We ran GGA-PBEsol on In2GeSiO7 (Cm) (+0.8% (100) biaxial strain) and found that its mean atomic volume is 12.6 Å^3/atom.

We ran r2SCAN meta-GGA on Li2VNbO6 (Fm-3m) and found that its mean atomic volume is 11.1 Å^3/atom.

We ran MACE-MPA-0 (machine-learned potential) on CdZnSeTe (R3m) and found that its mean atomic volume is 29.8 Å^3/atom.

When aluminium oxide (Al2O3) (Pna21) is calculated with GGA-PBEsol, the mean atomic volume is 9.0 Å^3/atom. As measured, it has a volume of 9.03 Å³/atom (diffraction).

When bismuth triselenide (Bi2Se3) (Pnma) is calculated with DFT-LDA, the mean atomic volume is 27.2 Å^3/atom. Experimentally, Bi2Se3 (Pnma) has a volume of 28.11 Å³/atom (diffraction).

We ran GGA-PBEsol on ordered WGe0.5Si1.5 (C2/m) (+1% uniaxial deformation along [100]) and found that its mean atomic volume is 13.9 Å^3/atom.

When ordered In0.5Ga0.5As0.5Sb0.5 (R3m) (+3% (10-10) biaxial strain) is calculated with MACE-MPA-0 (machine-learned potential), the mean atomic volume is 31.2 Å^3/atom.

When CoPtGeSi (Pm) (-1.5% (001) biaxial strain) is calculated with GGA-PBE, the mean atomic volume is 14.1 Å^3/atom.

When cubic lanthanum orthoferrite is calculated with SevenNet-0 (machine-learned potential), the mean atomic volume is 12.4 Å^3/atom. Experiment gives LaFeO3 (Pnma) a volume of 12.11 Å³/atom (diffraction).

When InGaAl4P6 (C222) (-0.75% uniaxial strain along [010]) is calculated with SevenNet-l3i5 (machine-learned potential), the mean atomic volume is 21.6 Å^3/atom.

We ran EAM (force field) on FePt2Ni (P4/mmm) and found that its mean atomic volume is 12.7 Å^3/atom.

When TaNb2Se6 (C2/m) (+1.5% (001) biaxial strain) is calculated with PBE+D3(BJ), the mean atomic volume is 21.3 Å^3/atom.

When Li2BiSbS4 (Pmma) is calculated with GGA-PBE, the mean atomic volume is 21.1 Å^3/atom.

We ran DFT-LDA on MoPt2-type VPt2 (Immm) and found that its mean atomic volume is 13.9 Å^3/atom. When it is measured, the volume is 14.39 Å³/atom (diffraction).

We ran r2SCAN meta-GGA on HfSnZr2O6Se2 (Fmm2) and found that its mean atomic volume is 15.7 Å^3/atom.

When hcp tin (P63/mmc) (initial structure: hcp) is calculated with GFN1-xTB (tight binding), the mean atomic volume is 20.0 Å^3/atom. In experiments on Sn (I41/amd), the volume is 27.06 Å³/atom (298 K, diffraction).

When In2Ga4AlP7 (Imm2) is calculated with PET-OMat-S+D3(BJ) (machine-learned potential), the mean atomic volume is 21.6 Å^3/atom.

We ran DFT-LDA on YScGaN3 (P3m1) and found that its mean atomic volume is 11.3 Å^3/atom.

When Y2ScInN4 (C2/m) (+2% biaxial strain in the (100) plane) is calculated with DFT-LDA, the mean atomic volume is 13.1 Å^3/atom.

We ran CHGNet 0.3.0 (machine-learned potential) on ordered Hg0.25Zn0.75S (P-4m2) (+2.4% (001) biaxial strain) and found that its mean atomic volume is 22.1 Å^3/atom.

We ran GGA-PBEsol on rubidium fluosilicate (Rb2SiF6) (Fm-3m) (+1% uniaxial deformation along [111]) and found that its mean atomic volume is 16.6 Å^3/atom.

When V6As5P (P-62m) is calculated with GGA-PBEsol, the mean atomic volume is 14.4 Å^3/atom.

We ran GGA-PBE on NbAs (I41md) (+3% biaxial strain in the (100) plane) and found that its mean atomic volume is 18.3 Å^3/atom. When unstrained NbAs (I41md) is measured, the volume is 17.39 Å³/atom (diffraction).

We ran PET-OMat-S (machine-learned potential) on Nb2VRe (P2/m) (-1% uniaxial deformation along [010]) and found that its mean atomic volume is 16.1 Å^3/atom.